Simulation summary

According to MACE-MPA-0 (machine-learned potential), metallic silver (Im-3m) (+1.2% uniaxial strain along [001]) has a volume of 18.3 Å³ per atom. In experiments on unstrained Ag (Fm-3m), the volume is 16.87 Å³/atom (diffraction). At the HSE06 level, TiSi3NbC5 (P3m1) (+1% uniaxial strain along [0001]) shows a N(E) within ~0.2 eV of EF of 0.222 states/eV per atom. At the r2SCAN level, α-Ti (P63/mmc) shows a volume of 17.3 Å³ per atom. In experiments on Ti (P63/mmc), the volume is 17.66 Å³/atom (diffraction). At the HISS level, La4GeSi3 (Pmm2) shows a N(E) within ~0.2 eV of EF of 0.646 states/eV per atom. At the BEEF-vdW level, Ti4C2PSe (P-6m2) shows a N(E) within ~0.2 eV of EF of 0.427 states/eV per atom. According to HSE06, pyrochlore indium pyrosilicate (+3.6% shear strain between [001] and [110]) has a calculated minimum direct band gap of 4.318 eV, an elastic strain energy of 3.364 meV/atom and a τ_shear of 3.155 GPa. At the r2SCAN level, La2PdCuO6 (R-3) (+2% biaxial strain in the (0001) plane) shows a (0001) out-of-plane strain of -1.960 %. At the revTPSS level, LaSnO2Br (I4mm) shows a calculated Eg of 2.31 eV. At the PBEsol+SOC level, plutonium diselenide (P4/nmm) (+0.5% biaxial strain in the (001) plane) shows a magnetic moment per atom of 1.53 Bohr magnetons per atom. At the PBEsol level, TiRh4Zn2Ge (I4mm) shows a N(E) within ~0.4 eV of EF of 0.337 states/eV per atom, a G_Hill of 75.66 GPa, a VRH-averaged elastic modulus E of 203.2 GPa, a highest Γ-point phonon frequency of the simulation cell of 291.6 cm^-1, a total energy minus that of the P4/mmm configuration in which 100% of pairs are unlike of -5.006 meV/atom and a Hill-averaged Poisson ratio of 0.343. At the HSE06+D3 level, ZrTi3Se12 (Cm) (+1% uniaxial strain along [100]) shows a lattice parameter a of 10.71 angstrom, a unit-cell parameter b of 7.170 angstrom, a cell parameter along the c axis of 10.24 angstrom, a mass density of 5.466 g/cm3, an average nearest-neighbour interatomic distance of 2.455 angstrom and a shortest Zr–neighbor distance in the first coordination shell of 2.673 angstrom. At the r2SCAN level, Ca2Se3 (P-1) shows a volume of 26.5 Å³ per atom. According to HSE03, Zr2TiSe3Te3 (P3m1) has a calculated Eg of 0.00 eV. According to rVV10, Ta2WS4Se2 (P3m1) has a heat of formation of -0.91 eV atom⁻¹. At the MACE-MPA-0 (machine-learned potential) level, Fe2Pt3Ni2 (R3m) shows a lowest zone-center optical phonon frequency (negative if imaginary) of 37.10 cm^-1. At the PET-MAD-S 1.6+D3(BJ) (machine-learned potential) level, C6H4S4 (P21/c) (at 4.5 GPa) shows a volume of 11.0 Å³ per atom. Experiment gives C6H4S4 (P21/c) at ambient pressure a volume of 13.96 Å³/atom (150 K, diffraction).